Within PBEsol, Rb3TaSeTe3 (R3m) is found to have a lowest ω_opt(Γ) (< 0 if imaginary) of 36.01 cm-1, an average ε∞ of 4.862 and a direction-averaged n(0) of 2.205.
Within PBEsol, RhNi4Al5 (P4/mmm) is found to have a C33 of 233.1 GPa, a C44 of 128.8 GPa, a polycrystalline Poisson's ratio ν (Hill average) of 0.290, a longitudinal sound velocity vl (polycrystalline) of 6.763 km s⁻¹, a transverse acoustic velocity vT in polycrystalline form of 3.680 km s⁻¹ and a θD from elastic constants of 533.4 K.
RuSi4P4 (P1) was studied in HSE06, where its formation energy equals -0.5 eV atom⁻¹.
CaZnSe2 (R-3m) was studied in WC, where its formation energy equals -1.3 eV atom⁻¹.
rock-salt InN ([111] axis strained uniaxially by -1%) was studied in PET-OMAD-S (machine-learned potential) (remark: without LO-TO splitting), where its top zone-centre optical mode equals 300 cm-1. Measurements on InN (F-43m) find a highest zone-centre phonon of 457 cm⁻¹ (film, Raman scattering).
Pt2AgCu (P4mm) was studied in r2SCAN+rVV10 (remark: doubtful: the average over energy may be far from the value at the Fermi level itself, and can even change the other way), where its DOS near EF (about ±0.2 eV) equals 0.748 states/eV per atom and its average Fermi velocity equals 4.563 10⁵ m/s.
Within PBEsol, ordered BaSe0.25Te0.75 (Pmmm) is found to have a lowest ω_opt(Γ) (< 0 if imaginary) of 42.00 cm-1, an average ε∞ of 6.097 and a direction-averaged n(0) of 2.469.
LiLuZn (P-62m) was studied in PBEsol, where its V/N equals 19 Å³/atom.
TaMoCN (Imm2) was studied in PBEsol, where its DOS near EF (about ±0.2 eV) equals 0.066 states/eV per atom, its Voigt–Reuss–Hill shear modulus equals 267.7 GPa, its E_Hill equals 645.8 GPa, its polycrystalline Poisson's ratio ν (Hill average) equals 0.206, its longitudinal sound velocity vl (polycrystalline) equals 7.742 km s⁻¹ and its transverse acoustic velocity vT in polycrystalline form equals 4.711 km s⁻¹.
Within PET-OMAD-S+D3(BJ) (machine-learned potential), Ca2CuO2Br (R-3m) is found to have a bulk modulus B of 67 GPa.
Within HISS, NbW4Mo (C2/m) is found to have a theoretical bandgap of 0.0 eV.
Within r2SCAN, La4Se3O4 (Amm2) ((010)-plane biaxial strain: -0.8%) is found to have an elastic strain energy of 1.236 meV/atom and an average of the two in-plane principal stresses (tension taken as positive) of -1.179 GPa.
Al3P2As (P-4m2) was studied in PET-OMat-S (machine-learned potential), where its bulk modulus B equals 77 GPa.
Within PET-OMAD-S (machine-learned potential), Hf3TaN (Pm-3m) is found to have a Voigt–Reuss–Hill shear modulus of 73.91 GPa, an E_Hill of 191.7 GPa, a C11 of 228.4 GPa, a C12 of 121.3 GPa, a C44 of 91.74 GPa and a polycrystalline Poisson's ratio ν (Hill average) of 0.297.
Within optPBE-vdW, MgAgInTe3 (Cm) is found to have a θD from elastic constants of 156.1 K.
Within LDA (VWN), VRhGe (F-43m) (remark: doubtful: the gap is so narrow that the bands may be inverted) is found to have an effective mass of electrons of 0.31 mₑ.
NaScO2 (P6_3/mmc) was studied in PBEsol, where its V/N equals 12 Å³/atom. Experiment gives NaScO2 (R-3m) a volume of 11.77 Å³/atom (diffraction).
Within HSE06, YAu2Al (Fm-3m) is found to have a theoretical bandgap of 0.0 eV.
Ti2PdNiZn2In2 (P-4m2) was studied in PBEsol, where its V/N equals 15 Å³/atom.
Within PET-MAD-S 1.6 (machine-learned potential), CsBa2TlI6 (R3) (remark: without LO-TO splitting) is found to have a top zone-centre optical mode of 104 cm-1.
TiCu2Pt2 (I4/mmm) was studied in PBEsol, where its V/N equals 14 Å³/atom.
Within HSE06, C49 TiSi2 (Cmcm) is found to have a V/N of 14 Å³/atom. Measurements on TiSi2 (Fddd) find a volume of 14.14 Å³/atom (diffraction).
Within r2SCAN, L10 AuCu (P4/mmm) (+2% uniaxial strain along [110]) is found to have a V/N of 15 Å³/atom. In experiments on unstrained AuCu (P4/mmm), the volume is 14.39 Å³/atom (diffraction).
Within PET-MAD-S 1.6 (machine-learned potential), Pt2CuZn (Fm-3m) is found to have a formation energy of -0.4 eV atom⁻¹.
Within HSE06, Zn3Al5 (Cmmm) is found to have a bulk modulus B of 78 GPa.
YLuAl2O6 (R-3) was studied in LDA, where its effective mass of electrons equals 0.44 mₑ.
brownmillerite Sr2In2O5 (Ima2) ([100] axis strained uniaxially by -0.8%) was studied in SG4, where its elastic strain energy equals 0.361 meV/atom and its tension-positive uniaxial stress equals -0.804 GPa.
delafossite CuAlO2 (R-3m) ((11-20)-plane biaxial strain: -2%) was studied in PBEsol+DMFT, where its largest persistent d-electron local moment in the paramagnet equals 0.005 Bohr magnetons and its largest equal-time local magnetic moment of any d shell equals 0.377 Bohr magnetons.
VNO5 (P4/nmm) was studied in r2SCAN+D3(BJ), where its V/N equals 10 Å³/atom.
Zr3Sc2Zn (P4/mmm) was studied in r2SCAN, where its V/N equals 22 Å³/atom.
Within HSE06, Tl2AgRhH6 (P-3m1) is found to have a formation energy of 0.0 eV atom⁻¹.
CsCd2GaSe4 (I-42m) was studied in r2SCAN, where its lowest ω_opt(Γ) (< 0 if imaginary) equals 30.17 cm-1.